DFT results

When Li2MgAl20 (I4/mmm, tetragonal) is calculated with r²SCAN, the formation energy from the elements is -0.01 eV/atom.
When La4GaN5 (Cmc21) is calculated with r²SCAN+rVV10, the mass per unit volume is 6.68 g/cm^3, the decomposition energy (negative if stable) is 78 meV atom⁻¹ and the cohesive energy of the solid is 5.75 eV/atom.
When the (10-10) surface plane of Hf3TaWSi3N (P-31m, trigonal) is calculated with r²SCAN, the electron work function is 4.74 eV.
When K2MgI2Br2 (I4/mmm) is calculated with r²SCAN, the mass per unit volume is 3.43 g/cm^3, the decomposition energy (negative if stable) is 26 meV atom⁻¹ and the cohesive energy of the solid is 2.91 eV/atom.
We ran r²SCAN on magnesium orthotitanate (P2/c, monoclinic) and found that its bulk modulus is 159 GPa. Experimentally, Mg2TiO4 (cubic inverse spinel, Fd-3m) has a bulk modulus of 152 GPa (ultrasonic measurements).
When CdSnO3 (R3c) is calculated with r²SCAN, the computed energy band gap is 1.50 eV. Measurements on CdSnO3 (Pnma) find a band gap of 3.0 eV (powder).
We ran r²SCAN on ScCoC2 (Amm2, orthorhombic) and found that its modulus of elasticity in shear is 104 GPa and its Young's modulus of elasticity is 264 GPa.
We ran r²SCAN+D4 on Ra2P (R-3m, rhombohedral) and found that its formation energy from the elements is -0.88 eV/atom.
We ran r²SCAN on the (100) surface plane of γ′-tetranickel nitride (remark: on the Ni side of (100), next to Ni) and found that its dissociation barrier of adsorbed H2 (r2SCAN) is 0.09 eV, its r²SCAN co-adsorption energy of adjacent H2 fragments is -1.19 eV and its TS energy for H2 bond scission calculated with the r2SCAN meta-GGA is -0.77 eV.
We ran r²SCAN on filled skutterudite LaFe4Sb12 and found that its atomic volume is 22.7 Å3/atom.
When BaLaNd2Au3 (Cmcm, orthorhombic) is calculated with r²SCAN, the mass per unit volume is 8.62 g/cm^3, the decomposition energy (negative if stable) is 42 meV atom⁻¹ and the DOS at EF is 0.91 per eV per atom.
When Sr3Fe2TiO8 (P4/mmm, tetragonal) is calculated with r²SCAN+U, the bulk modulus is 148 GPa.
We ran HSE06 with spin-orbit coupling on ZnBe4Te5 (I-4, tetragonal) and found that its HSE06 direct–fundamental gap difference including SOC is 0.77 eV and its spin–orbit lowering of the HSE06 gap Eg is 0.31 eV.
When AlAsSe (Pm) is calculated with r²SCAN+rVV10, the net spin moment is 0.00 μ_B/atom.
We ran r²SCAN on the (111) surface plane of La4GeN2 (Cmcm, orthorhombic) and found that its electron work function is 2.48 eV.
When the (110) surface of EuZrSi2O7 (C2) is calculated with r²SCAN (remark: may be polar), the surface energy per unit area is 1.33 J/m².
When TlAuS2 (P42_12, tetragonal) is calculated with HSE06, the formation energy from the elements is -0.18 eV/atom.
When the (100) surface plane of Ge2NbOF7 (Pc, monoclinic) is calculated with r²SCAN+rVV10 (remark: perhaps lowered by a distortion), the surface energy per unit area is 0.36 J/m².
When Zr4Tl2AlN2 (R3m, rhombohedral) is calculated with r²SCAN, the computed energy band gap is 0.00 eV.
We ran r²SCAN on LuTi2B6 (R-3m, rhombohedral) and found that its formation energy from the elements is -0.95 eV/atom.
When NaY2S3 (P-3m1, trigonal) is calculated with r²SCAN, the modulus of elasticity in shear is 39 GPa and the Young's modulus of elasticity is 97 GPa.
We ran HSE06 on CaSi2S5 (C2/m, monoclinic) and found that its computed energy band gap is 2.68 eV.
We ran DD-r²SCANH with spin-orbit coupling on AgMgGaSe3 (Cm) and found that its offset of the lowest direct gap above the band gap computed with DD-r²SCANH is 0.05 eV.
When Zn2Ge2AsP3 (C2) is calculated with r²SCAN, the atomic volume is 20.5 Å3/atom.